Calculated properties

rhombohedral B2CoO6Sn in R-3, No. 148, Bi(Sn) center, sublattice concentration 1/4
functional: HLE17
remark: doubtful: the moment doesn't fit the electron count, so bands are partly filled on this k-mesh
total magnetization of the cell: 11.59 μ_B
largest atomic spin magnetic moment: 2.695 μ_B

rhombohedral Ba3FeO4 in R-3c, No. 167, Cu(Fe) center, sublattice concentration 1/4
functional: PBEsol
total magnetization of the cell: 11 μ_B
largest atomic spin magnetic moment: 2.835 μ_B

HfSSe9Sn4, As(Se) center (site 2 of 9) in a sheet, sublattice concentration 1/18
functional: PBEsol
remark: doubtful
total magnetization of the cell: 0.333 μ_B
largest atomic spin magnetic moment: 0.070 μ_B

orthorhombic Mg2O4Si in Cmc2_1, No. 36, Mo(Si) center, sublattice concentration 1/6
functional: r²SCAN
total magnetization of the cell: 2 μ_B

CaFeGaO4 in Cmcm, V substituting for Fe, 1 in 6
functional: r²SCAN
remark: doubtful: the moment doesn't fit the electron count, so bands are partly filled on this k-mesh
total magnetization of the cell: 3.544 μ_B
largest atomic spin magnetic moment: 3.799 μ_B

cubic AlMg4O8Ta in F-43m, No. 216, W(Ta) center, sublattice concentration 1/4
functional: LDA
total magnetization of the cell: 0.999 μ_B
largest atomic spin magnetic moment: 0.672 μ_B

SnTaO3 in C2, In substituting for Sn (site 2 of 2), 1 in 6
functional: r2SCAN+D3(BJ)-ATM
remark: doubtful: the moment doesn't fit the electron count, so bands are partly filled on this k-mesh
total magnetization of the cell: 0.772 μ_B
largest atomic spin magnetic moment: 0.039 μ_B

rhombohedral HfO3Sr in R-3c, No. 167, Nb(Hf) center, sublattice concentration 1/6
functional: MS-PBEl
total magnetization of the cell: 1 μ_B
largest atomic spin magnetic moment: 0.676 μ_B

perovskite YGaO3 in Pnma, C substituting for O (4-fold site), 1 in 24
functional: PBEsol
total magnetization of the cell: 2 μ_B
largest atomic spin magnetic moment: 1.014 μ_B

NaCl-type MnN
functional: r²SCAN
total magnetization of the cell: 59.2 μ_B
largest atomic spin magnetic moment: 3.482 μ_B
measured: MnN (theta-MnN, tetragonally distorted NaCl type, I4/mmm): ordered moment = 3.3 μB (for Mn, 300 K, neutron powder diffraction)

O4SiZn2-II, Cr(Si) center, sublattice concentration 1/4
functional: r²SCAN
total magnetization of the cell: 2 μ_B
largest atomic spin magnetic moment: 1.615 μ_B

cubic CaSiO3 perovskite in Pm-3m, Ir substituting for Si, 1 in 7
functional: PBEsol
total magnetization of the cell: 1 μ_B
largest atomic spin magnetic moment: 0.438 μ_B

monoclinic C2IKN2 in C2/m, No. 12, neutral V(K) center, cell size N_atoms = 24
functional: LDA
remark: doubtful: the moment doesn't fit the electron count, so bands are partly filled on this k-mesh
total magnetization of the cell: 0.787 μ_B
largest atomic spin magnetic moment: 0.208 μ_B

low quartz (O2Si), Li(Si) center, dopant: Li, 16.7%
functional: PBE0
total magnetization of the cell: 3 μ_B
largest atomic spin magnetic moment: 0.599 μ_B

monoclinic CoO2Se2Sr2Zn in Cm, No. 8, F(O) center (next to 1 Zn), sublattice concentration 1/8
functional: HSE06
remark: doubtful
total magnetization of the cell: 0.003 μ_B
largest atomic spin magnetic moment: 2.354 μ_B

tetragonal AsBaCuS4 in I-4, No. 82, neutral V(As) center, cell size N_atoms = 28
functional: SCAN+rVV10
total magnetization of the cell: 0.999 μ_B
largest atomic spin magnetic moment: 0.261 μ_B

BiFeAl2O6 in R3, neutral O vacancy (4-fold site), 40-atom cell
functional: PBEsol
remark: not the ground state
total magnetization of the cell: 18 μ_B
largest atomic spin magnetic moment: 3.736 μ_B

rhombohedral AgCNO in R-3, No. 148, Co(Ag) center, sublattice concentration 1/6
functional: vdW-DF-cx
total magnetization of the cell: 2 μ_B
largest atomic spin magnetic moment: 1.900 μ_B

ZnWO4 in P2/c, Co substituting for Zn, 1 in 8
functional: HLE16
total magnetization of the cell: 3 μ_B
largest atomic spin magnetic moment: 2.625 μ_B

2H-MoSe2, Ru(Mo) center, sublattice concentration 1/8
functional: vdW-DF-cx
remark: doubtful: the moment doesn't fit the electron count, so bands are partly filled on this k-mesh
total magnetization of the cell: 1.248 μ_B
largest atomic spin magnetic moment: 0.465 μ_B

Hf4ZrS4Se6, Sb substituting for Se (site 4 of 6) in a sheet, 8.33% Sb
functional: TASK
remark: doubtful
total magnetization of the cell: 0.333 μ_B
largest atomic spin magnetic moment: 0.079 μ_B

monoclinic Na2ScSe4Y in P2/m, No. 10, neutral V(Sc) center, cell size N_atoms = 32
functional: PBEsol
remark: doubtful: the moment doesn't fit the electron count, so bands are partly filled on this k-mesh
total magnetization of the cell: 0.697 μ_B
largest atomic spin magnetic moment: 0.060 μ_B

rhombohedral Mg4O7Zn3 in R3, No. 146, Ag(Zn) center, sublattice concentration 1/6
functional: r²SCAN
total magnetization of the cell: 0.999 μ_B
largest atomic spin magnetic moment: 0.419 μ_B

cubic FeLiNbSn in F-43m, No. 216, neutral Sn(Nb) center, cell size N_atoms = 32
functional: r2SCAN+rVV10
remark: doubtful
total magnetization of the cell: 0.980 μ_B
largest atomic spin magnetic moment: 1.222 μ_B

tetragonal CaGeMg in P4/nmm, No. 129, P(Ge) center, sublattice concentration 1/8
functional: PBEsol
remark: doubtful: the moment doesn't fit the electron count, so bands are partly filled on this k-mesh
total magnetization of the cell: 0.625 μ_B
largest atomic spin magnetic moment: 0.038 μ_B

trigonal Al3MoN6W2 in P3m1, No. 156, neutral V(N) center (site 2 of 6), cell size N_atoms = 48
functional: r²SCAN
remark: doubtful
total magnetization of the cell: 2.932 μ_B

SrCaNI in R3m, Bi substituting for Ca, 1 in 7
functional: r2SCAN+D3(BJ)
total magnetization of the cell: 1 μ_B
largest atomic spin magnetic moment: 0.111 μ_B

LiNbO2 in P63/mmc, B substituting for O, 1 in 16
functional: TASK
total magnetization of the cell: 0.920 μ_B
largest atomic spin magnetic moment: 0.256 μ_B

rhombohedral BiFe2NaO6 in R3, No. 146, neutral V(Bi) center, cell size N_atoms = 40
functional: SOGGA
total magnetization of the cell: 26.95 μ_B
largest atomic spin magnetic moment: 2.817 μ_B

scrutinyite-type O2Sn, Mn(Sn) center, dopant: Mn, 12.5%
functional: LDA+U
total magnetization of the cell: 3 μ_B
largest atomic spin magnetic moment: 2.983 μ_B

orthorhombic Al2MnO8W in Cmmm, No. 65, neutral Mn(Al) center, cell size N_atoms = 48
functional: rMS-RPBEl
total magnetization of the cell: 16 μ_B
largest atomic spin magnetic moment: 3.392 μ_B

monoclinic AsB6P5 in Cm, No. 8, neutral V(P) center (site 1 of 5), cell size N_atoms = 24
functional: DSH
total magnetization of the cell: 1 μ_B
largest atomic spin magnetic moment: 0.324 μ_B